| Compound | Space group | System | expt. | Theory | Remark | Result |
|---|---|---|---|---|---|---|
| SrLa₂SnO₆ | #155 | - | - | SevenNet-l3i5+D3(BJ) (machine-learned potential) | - | enthalpy of formation -2.63 eV per atom |
| ordered Ge₀.₇₅Sn₀.₂₅Se₀.₈₇₅Te₀.₁₂₅ | #6 | - | - | PET-OMAD-S (machine-learned potential) | without LO-TO splitting | highest optical phonon frequency at Γ 189 cm^-1 |
| wurtzite GaN | P63mc | +2% uniaxial strain along [0001] | unstrained GaN (wurtzite, P63mc): static permittivity = 8.9 (298 K) | PBEsol | - | low-frequency dielectric constant 10.7 |
| SrCaSn2O6 | P4/mmm | on the lattice of SrPbSn2O6 | - | r2SCAN | doubtful | hole effective mass mh* harmonically averaged over directions 1.062 m_0 |
| K | Im-3m | - | shear modulus = 1.3 GPa (bcc), Young's modulus = 3.53 GPa (bcc), C11 = 3.7 GPa (bcc, single crystal, 298 K), C12 = 3.18 GPa (single crystal, 298 K), C44 = 1.88 GPa (bcc, single crystal, 295 K, adiabatic), Poisson's ratio = 0.35 (bcc) | PET-MAD-S 1.6 (machine-learned potential) | - | Hill-averaged shear modulus GH 1.26 GPa; Young's modulus (Voigt–Reuss–Hill average) 3.35 GPa; C11 3.68 GPa; C12 3.18 GPa; C44 3.09 GPa; ν_VRH 0.333 |
| ScBi2FeO6 | R3 | +6.75% shear strain between [11-20] and [0001] | - | PBEsol0 | not the ground state | net magnetic moment μ 0.50 Bohr magnetons per atom |
| PbBi₂Se₄ | - | free-standing 2D crystal | - | HSE06+D3(BJ) | - | ionization potential 6.20 eV |
| ZnSiO₃ ilmenite | - | - | ZnSiO3 (C2/c): volume = 11.05 Å³/atom (diffraction) | vdW-DF2 | - | atomic volume 9.8 Å³/atom |
| Nb2CN | P4/nmm | +1.5% uniaxial strain along [001] | - | PBE | - | average lateral strain -0.213 % |
| ordered TiS₀.₅SeTe₀.₅ | #156 | - | - | rev-vdW-DF2 | - | enthalpy of formation -1.03 eV per atom |
| ordered Sn₁.₅Ge₀.₅SiN₄ | #6 | +1% equibiaxial strain in (001) | - | PET-MAD-S 1.6 (machine-learned potential) | - | strain energy per atom 2.121 meV atom⁻¹; avg. in-plane stress (+ = tension) 2.450 GPa |
| Al₃PAs₂ | #156 | +0.5% equibiaxial strain in (0001) | - | GFN1-xTB (tight binding) | - | strain energy per atom 0.473 meV atom⁻¹; avg. in-plane stress (+ = tension) 0.688 GPa |
| KLiTa2O6 | R3 | - | - | SevenNet-0+D3(BJ) (machine-learned potential) | - | lowest optical-branch frequency at the BZ center (negative for an imaginary mode) 69.17 cm^-1 |
| rutile NiF2 | P42/mnm | - | volume = 11.12 Å³/atom (diffraction) | PBEsol | - | atomic volume 10.9 Å³/atom |
| NbW₂ReS₈ | #25 | -0.8% equibiaxial strain in (010) | - | r2SCAN+D3(BJ) | - | atomic volume 17.7 Å³/atom |
| InAlO₃ | #140 | - | - | PBEsol | - | enthalpy of formation -2.23 eV per atom |
| CaIn2Se4 | I-42m | - | - | PBE+D3(BJ) | - | calculated minimum direct band gap 1.088 eV |
| Sr₂HgCrS₄ | #123 | applied [001]–[100] shear of +3% | - | MACE-MPA-0 (machine-learned potential) | - | strain energy per atom -1.368 meV atom⁻¹; τ_shear -0.111 GPa |
| zinc-blende GaAs | #216 | - | band gap = 1.42 eV (300 K, bulk) | r2SCAN | - | calculated minimum direct band gap 0.938 eV |
| ordered Sn₀.₅Ge₀.₅O | #129 | -3% equibiaxial strain in (001) | - | r2SCAN+rVV10 | without LO-TO splitting | highest optical phonon frequency at Γ 590 cm^-1 |
| AgIn | #156 | (0001) in-plane biaxial strain of +2.4%, no out-of-plane cell relaxation | - | PBEsol | doubtful: the k-mesh, or the interpolation on it, may be too coarse | mean density of states in a window of roughly ±0.2 eV centred on EF 0.348 states/eV per atom |
| ordered Sn₀.₁Si₀.₉ | #119 | uniaxial strain ∥ [001]: +0.5% | - | GFN1-xTB (tight binding) | - | strain energy per atom 0.147 meV atom⁻¹; uniaxial stress (+ tensile, − compressive) 0.415 GPa |
| CaAl₂ | #191 | relaxed from P6/mmm | CaAl2 (Fd-3m): volume = 21.49 Å³/atom (diffraction) | PBE | - | atomic volume 22.8 Å³/atom |
| ordered In₀.₅Ga₀.₅Se | #156 | (0001) in-plane biaxial strain of +1.5%, no out-of-plane cell relaxation | - | GLLB-SC | - | hole effective mass mh* harmonically averaged over directions 0.272 m_0 |